{"formula": "SnSi6C", "sg": "P-42m, #111", "case": "(001) plane strained biaxially by +2.4%", "xc": "GGA-PBEsol", "volume [Å³/atom]": 18.8}
{"formula": "MoSi2-type Ti2Pd", "case": "-1.5% strain applied along the [100] axis", "xc": "MS1", "volume [Å³/atom]": 15.9, "lab value": "unstrained Ti2Pd (I4/mmm): volume = 16.00 Å³/atom (diffraction)"}
{"formula": "NaInGeO4", "sg": "I-4, #82", "xc": "r²SCAN", "volume [Å³/atom]": 16.1}
{"formula": "GaAl3N4", "sg": "R-3m, #166", "case": "-0.75% strain applied along the [1-100] axis", "xc": "PET-OMat-S (machine-learned potential)", "volume [Å³/atom]": 8.7}
{"formula": "Na2Mg2Si2O7", "sg": "P-31m, #162", "xc": "TM", "volume [Å³/atom]": 10.6}
{"formula": "NbCo3Al2", "sg": "P4/mmm, #123", "xc": "TM", "volume [Å³/atom]": 12.1}
{"formula": "magnesium ditelluride (MgTe2)", "sg": "Pnnm, #58", "xc": "GGA-PBEsol", "volume [Å³/atom]": 29.6, "lab value": "MgTe2 (Pa-3): volume = 28.89 Å³/atom (diffraction)"}
{"formula": "CaLaZnTaO6", "sg": "Cm, #8", "xc": "HSE", "volume [Å³/atom]": 12.5}
{"formula": "Ge5Si", "sg": "P3m1, #156", "xc": "GGA-PBEsol", "volume [Å³/atom]": 22.3}
{"formula": "AuSbSn", "sg": "P4/nmm, #129", "xc": "r²SCAN", "volume [Å³/atom]": 25.0}
{"formula": "LiRh2Al", "sg": "Fm-3m, #225", "xc": "PET-OMat-S (machine-learned potential)", "volume [Å³/atom]": 13.0}
{"formula": "Ni2Si3", "sg": "P63/mmc", "xc": "rMS-RPBEl", "volume [Å³/atom]": 12.9}
{"formula": "Mg2Zn4S5Se", "sg": "Pmm2, #25", "xc": "r2SCAN+SOC", "volume [Å³/atom]": 17.1}
{"formula": "Li2MgZnH6", "sg": "R3, #146", "case": "at a pressure of 12 GPa", "xc": "r2SCANh", "volume [Å³/atom]": 7.3}
{"formula": "HfCoNiSi3", "sg": "R3m, #160", "case": "at a pressure of 4 GPa", "xc": "r²SCAN", "volume [Å³/atom]": 14.1}
{"formula": "InGaV2As4", "sg": "Amm2, #38", "xc": "r²SCAN", "volume [Å³/atom]": 24.5}